Computed values

NaNCO (R3m, No. 160), +1% equibiaxial strain in (0001) by DFT-LDA => volume 13.2 Å³ per atom [experimental value: unstrained NaNCO (R3m): volume 13.93 Å³/atom (diffraction)]
ceria (CeO2), under an applied pressure of 4 GPa by rev-vdW-DF2 => calculated smallest direct gap 2.144 eV [experimental value: CeO2 (fluorite, Fm-3m) at ambient pressure: smallest direct gap 3.37 eV (powder, diffuse reflectance)]